Crystal	Space group	System	Method	Atomic volume [A^3/atom]	expt.
BaH2	P42/mnm	-	r²SCAN+rVV10	25	BaH2 (Pnma): volume 18.54 Å³/atom (diffraction)
CaTb2S4	I-42d	no spin	DFT-r2SCAN	21	-
hexagonal AlNbN$_{2}$	P6$_{3}$/mmc, #194	-	r²SCAN+rVV10	9	-
tetragonal AgIn$_{5}$Te$_{8}$	P$\bar{4}$2m, #111	-	r²SCAN+rVV10	35	-
orthorhombic Li$_{3}$La	Cmcm, #63	-	DFT-r2SCAN	25	-
tetragonal Ca$_{3}$Cd$_{2}$In	P4/mmm, #123	-	DFT-r2SCAN	28	-
tetragonal PbC$_{4}$O$_{4}$	P4/mmm, #123	-	DFT-r2SCAN	14	-
trigonal Zr$_{2}$CBi$_{2}$	P$\bar{3}$m1, #164	-	r²SCAN+rVV10	23	-
NbH3	Pm-3n	-	DFT-r2SCAN	6	-
tetragonal Zr$_{2}$Ag	I4/mmm, #139	-	DFT-PBEsol	21	volume 21.08 Å³/atom (diffraction)
orthorhombic Ca$_{3}$SnN	Pnma, #62	-	r²SCAN+rVV10	24	-
KNa2Li(SO4)2	C2/c	-	DFT-r2SCAN	12	-
LiAgSnS3	Cc	-	r²SCAN+rVV10	23	-
rhombohedral Ba$_{2}$Ag$_{2}$I	R$\bar{3}$m, #166	-	r²SCAN+rVV10	36	-
orthorhombic Dy$_{3}$Hg$_{2}$CdSn$_{2}$	Cmcm, #63	-	DFT-r2SCAN	25	-
cubic SrIr$_{2}$	Fd$\bar{3}$m, #227	-	DFT-r2SCAN	19	-
rhombohedral (H$_{3}$O)BF$_{4}$	R3, #146	-	r²SCAN+rVV10	11	(H3O)BF4 (P-1): volume 9.84 Å³/atom (diffraction)
trigonal CaCu$_{2}$Te$_{2}$	P$\bar{3}$m1, #164	-	r²SCAN+rVV10	23	-
monoclinic HfZrO$_{4}$	Pc, #7	-	DFT-r2SCAN	11	-
orthorhombic Cs$_{2}$Po$_{2}$O$_{5}$	Amm2, #38	-	DFT-HSE06	23	-
trigonal Li$_{8}$B$_{18}$O	P$\bar{3}$m1, #164	-	DFT-r2SCAN	9	-
AcBi2O4Cl	P4/mmm	-	DFT-r2SCAN	19	-
trigonal Li$_{7}$Si$_{2}$	P$\bar{3}$m1, #164	-	DFT-r2SCAN	15	-
RuGa2	I4/mmm	-	r²SCAN+rVV10	14	-
Ca3Be4Si4	I4/mmm	-	DFT-r2SCAN	17	-
tetragonal Ti$_{2}$TaIn	P4/mmm, #123	-	DFT-r2SCAN	18	-
BiAsF6	R3	-	vdW-DF-cx	18	-
Ag2BaSnSe4	I222	-	r²SCAN+rVV10	28	volume 27.81 Å³/atom (298 K, diffraction)
orthorhombic TmTl$_{9}$	Cmmm, #65	-	DFT-r2SCAN	29	-
2H-WSe$_{2}$	-	-	DFT-r2SCAN	22	volume 20.26 Å³/atom (diffraction)
tetragonal ThRhPd$_{2}$	P4$_{2}$/mmc, #131	-	DFT-r2SCAN	18	-
tetragonal CaMgPt	I4/mmm, #139	-	DFT-PBEsol	22	-